Calculated properties

## orthorhombic Bi2La3S (Immm, #71)
PET-OMAD-S (machine-learned potential) results
shear modulus (Hill average): 22.95 GPa
Young's modulus (Hill average): 60.49 GPa
Poisson's ratio (Hill average): 0.318
longitudinal speed of sound in a polycrystal: 3.373 km/s
transverse speed of sound in a polycrystal: 1.743 km/s
elastic Debye temperature: 183.5 K

## monoclinic Ga2STe2 (Cc, #9)
PET-OMat-S (machine-learned potential) results
transverse speed of sound in a polycrystal: 1.732 km/s
elastic Debye temperature: 180.7 K

## monoclinic BiKO2 (C2/c, #15)
DFT (r2SCAN) results
mean distance from K to its 6 nearest neighbours: 2.807 Å

## monoclinic MgPb4S3SeTe (Cm, #8)
DFT (PBEsol) results
formation energy: -0.63 eV/atom

## cubic Au7Ga (Fm-3m, #225)
DFT (r2SCAN) results
density: 17.30 g/cm³
mean distance to the nearest neighbour: 2.907 Å
lattice constant a: 8.223 Å
mean distance from the Au site to its 12 nearest neighbours: 2.907 Å

## tetragonal CdK2S4Sn (I-42m, #121)
DFT (PBEsol) results
elastic constant C13: 8.64 GPa
elastic constant C33: 86.95 GPa
elastic constant C44: 9.26 GPa
Poisson's ratio (Hill average): 0.266
longitudinal speed of sound in a polycrystal: 3.486 km/s
transverse speed of sound in a polycrystal: 1.968 km/s

## orthorhombic Ca2IrN2Pt (Pmmm, #47)
DFT (r2SCAN) results
volume: 16.7 Å³/atom

## 211 MAX phase AlCZr2
PET-OMat-S (machine-learned potential) results
volume: 17.4 Å³/atom

## BaMgZnGa2 (I-4m2), +2% uniaxial strain along [110], other dimensions held
hybrid DFT (HSE06) results
density of states within about 0.2 eV of the Fermi level: 0.392 states/eV per atom
energy relative to the unstrained cell: 2.151 meV/atom
uniaxial stress, positive in tension: 1.409 GPa

## cubic CuInNi2 (Fm-3m, #225)
RPA@r2SCAN results
formation energy: -0.09 eV/atom

## SnSe2 (R-3m)
DFT (LDA) results
remark: without LO-TO splitting
highest zone-center phonon frequency: 244 cm-1

## CsGaSe2 (C2)
r2SCAN+D3(BJ)-ATM results
calculated smallest direct gap: 3.017 eV

## tetragonal Cu2GaSc (P4/mmm, #123)
DFT (PBEsol) results
formation energy: -0.21 eV/atom

## monoclinic CoInSi (P2_1/m, #11), (010) in-plane biaxial strain of +3%, no out-of-plane cell relaxation
DFT (r2SCAN) results
remark: without LO-TO splitting
highest zone-center phonon frequency: 371 cm-1

## tetragonal ordered HfGeSe0.5S0.5 (P4mm, #99)
N12 results
shear modulus (Hill average): 85.12 GPa
Young's modulus (Hill average): 210.2 GPa
elastic constant C11: 229.4 GPa
elastic constant C12: 91.67 GPa
elastic constant C13: 83.07 GPa
elastic constant C33: 215.5 GPa

## tetragonal CdCsP (P4/nmm, #129)
DFT (PBEsol) results
volume: 28.7 Å³/atom

## pyrophyllite dehydroxylate (Al2O11Si4), uniaxial strain ε = -0.75% along [010]
HSE06+D3(BJ) results
calculated band gap: 6.18 eV

## PdSiS4 (C2/m)
TASK results
remark: doubtful
mean electron effective mass: 0.45 m_e

## tetragonal Ru2VZr (P4/mmm, #123)
DFT (r2SCAN) results
density of states within about 0.4 eV of the Fermi level: 0.899 states/eV per atom
spin polarisation near the Fermi level: 66.46 %
highest zone-centre vibration of the computed cell: 276.5 cm⁻¹
largest spin moment on one atom: 1.336 μB
energy of mixing from VRu and ZrRu in the Pm-3m structure: 96.04 meV/atom

## tetragonal ordered Ga0.4Al0.6N (I4/mmm, #139), [110]–[001] shear strain: +1.2%
r2SCAN+rVV10 results
calculated smallest direct gap: 3.421 eV
experimental value: Ga0.4Al0.6N (alloy, wurtzite, P63mc): band gap = 4.72 eV (film, 295 K, optical transmission)

## trigonal AlGa2N3 (P3m1, #156), uniaxial strain ε = -1.5% along [0001]
PET-MAD-S 1.6 (machine-learned potential) results
energy relative to the unstrained cell: 3.204 meV/atom
uniaxial stress, positive in tension: -6.113 GPa

## orthorhombic Al3As5GaSc (Imm2, #44)
DFT (PBEsol) results
remark: doubtful
mean electronic relative permittivity: 10.56
long-wavelength refractive index (mean over directions): 3.250

## orthorhombic As3BiS6 (Pmc2_1, #26)
rVV10 results
formation energy: -0.28 eV/atom

## trigonal tellurium disulfide (P-3m1, #164), (0001) biaxial strain, ε = +3%
TASK results
calculated smallest direct gap: 0.702 eV

## CGe2Si5 (I-42m), +2.25% shear strain between [110] and [001]
DFT (r2SCAN) results
remark: without LO-TO splitting
highest zone-center phonon frequency: 674 cm-1

## monoclinic Ge2Si7Sn3 (Cm, #8)
DFT (r2SCAN) results
lowest optical phonon at the zone centre (negative if imaginary): 31.45 cm⁻¹

## SrSnV2O8 (P-3m1)
DFT (PBEsol) results
remark: without LO-TO splitting
highest zone-center phonon frequency: 970 cm-1

## hexagonal Al3La3RhSn2 (P-62m, #189)
DFT (PBEsol) results
formation energy: -0.73 eV/atom

## C40 VSi2 (P6222)
hybrid DFT (HSE06) results
volume: 12.4 Å³/atom
experimental value: volume = 12.82 Å³/atom (diffraction)

## La4Pd2Zn2BC (I4/mmm)
DFT (PBEsol) results
remark: without LO-TO splitting
highest zone-center phonon frequency: 804 cm-1

## monoclinic Cl2HK (C2/c, #15)
DFT (PBEsol) results
mean electron effective mass: 0.46 m_e

## triclinic ordered Mg0.5Cd0.5SiSb1.5P0.5 (P1, #1)
PET-OMat-S (machine-learned potential) results
volume: 28.3 Å³/atom